Calculated properties

Rb2Cu2TiS4 (space group P42/mcm), on the r2SCAN structure; G0W0 and the Bethe-Salpeter equation, for the lowest exciton, which may be dark or indirect (remark: estimated for the indirect exciton, with the direct one at 2.73 eV); calculated optical bandgap: 2.46 eV; vs lab value: band gap 2.19 eV (optical absorption)